[WC] gamma-Si3N4 (space group Fd-3m): V/N = 8.3 A^3/atom [expt.: Si3N4 (P63/m): volume 10.39 Å³/atom (200 K, diffraction)]
[DFT-r2SCAN] KBiO2 (space group R-3m), external pressure of 5 GPa (remark: doubtful): directionally averaged hole effective mass (harmonic mean) = 2.017 mₑ
[DFT-r2SCAN] Mg2Cd2SeTe3 (space group Fmm2): enthalpy of formation = -0.88 eV per atom
[DFT (LDA)] RuFe2Ni (space group P4/mmm), external pressure of 5 GPa: near-Fermi-level density of states (DOS, window half-width ≈ 0.2 eV) = 1.329 states/eV per atom, spin polarization near E_F = -13.87 %, largest local magnetic moment (spin contribution) = 2.145 Bohr magnetons
[B3LYP] MoSeTe (space group R3m), +2.25% shear strain between [1-100] and [11-20]: theoretical bandgap energy = 1.45 eV
[SCAN] C14 ZrCr2 (space group P63/mmc) (remark: doubtful: it includes the strain energy of another functional's geometry): enthalpy of formation = 0.02 eV per atom
[MACE-MPA-0 (machine-learned potential)] Pt3Zn5 (space group Pmm2): V/N = 14.7 A^3/atom
[HSE06@PBE] La3AlO6 (space group P3m1): theoretical direct gap E_g,dir = 4.080 eV
[SevenNet-0 (machine-learned potential)] Co6PtMn (space group P4/mmm) (remark: without LO-TO splitting): highest phonon wavenumber at q = 0 (without LO–TO splitting) = 209 cm⁻¹
[DFT-PBEsol] MgCo6P4 (space group P-6m2): near-Fermi-level density of states (DOS, window half-width ≈ 0.4 eV) = 0.562 states/eV per atom
[DFT-r2SCAN] SnTe (space group R-3m) (remark: doubtful: it includes the strain energy of another functional's geometry): enthalpy of formation = -0.24 eV per atom [expt.: SnTe (Fm-3m): formation enthalpy -61.3 kJ/mol, or -0.318 eV/atom (298 K)]
[DFT-r2SCAN] NbSbI (space group P3m1): near-Fermi-level density of states (DOS, window half-width ≈ 0.2 eV) = 0.766 states/eV per atom, mean carrier speed at the Fermi energy = 3.782 10⁵ m/s